{"compound": "SrAg6F8", "space_group": "R-3", "method": "DFT-r2SCAN", "remark": "doubtful", "orientationally averaged electronic relative permittivity ε_r,∞": 3.393, "mean long-wavelength refractive index": 1.842}
{"compound": "SbNbO4", "space_group": "I41/a", "expt.": "SbNbO4 (Pna21): volume = 13.47 Å³/atom (diffraction)", "method": "DFT-r2SCAN", "cell volume per atom [Å3/atom]": 13}
{"compound": "Ca3WO6", "space_group": "C2/m", "expt.": "Ca3WO6 (P21/c): formation enthalpy = -2933 kJ/mol, or -3.0399 eV/atom (298 K)", "method": "OFR2", "ΔE_f [eV per atom]": -2.9}
{"compound": "LaHf2Hg3In6", "space_group": "C2/m", "method": "SOGGA", "ΔE_f [eV per atom]": -0.3}
{"compound": "Sn4TiS4Se6", "space_group": "P3m1", "system": "at 1 GPa", "method": "r2SCAN+D3(BJ)", "change in cell volume [%]": -3.152}
{"compound": "MgAg4Zn2Ga", "space_group": "P4/mmm", "system": "on the lattice of MgPd4Zn2Ga", "method": "DFT-HSE06", "average DOS within approximately ±0.2 eV of the Fermi level [states/eV per atom]": 0.184}
{"compound": "Na4ZnAs2", "space_group": "R-3m", "system": "-0.8% biaxial strain in the (0001) plane", "method": "PET-MAD-S 1.6 (machine-learned potential)", "lowest q = 0 optical phonon frequency ν_opt (minus sign if imaginary) [cm^-1]": 35.92}
{"compound": "NbW2C2", "space_group": "R-3m", "method": "PET-OMAD-S (machine-learned potential)", "elastic stiffness constant C44 [GPa]": 46.47, "ν_VRH": 0.378, "longitudinal acoustic velocity (polycrystalline average) [km/s]": 5.401, "polycrystalline transverse sound velocity [km/s]": 2.390, "Debye temperature from elastic wave velocities [K]": 352.7}
{"compound": "Na2PdF3Br", "space_group": "Amm2", "method": "PBEsol+DMFT", "calculated energy band gap [eV]": 0.3}
{"compound": "In4GaSb5", "space_group": "Imm2", "method": "DFT-PBEsol", "K_0 [GPa]": 44}
{"compound": "Pb5ZnS5Te", "space_group": "Cm", "method": "DFT-PBEsol", "remark": "without LO-TO splitting", "top zone-centre optical mode [cm^-1]": 311}
{"compound": "YInSe3", "space_group": "R3c", "method": "DFT (LDA)", "harmonic mean of the directional hole effective masses [m_e]": 0.612}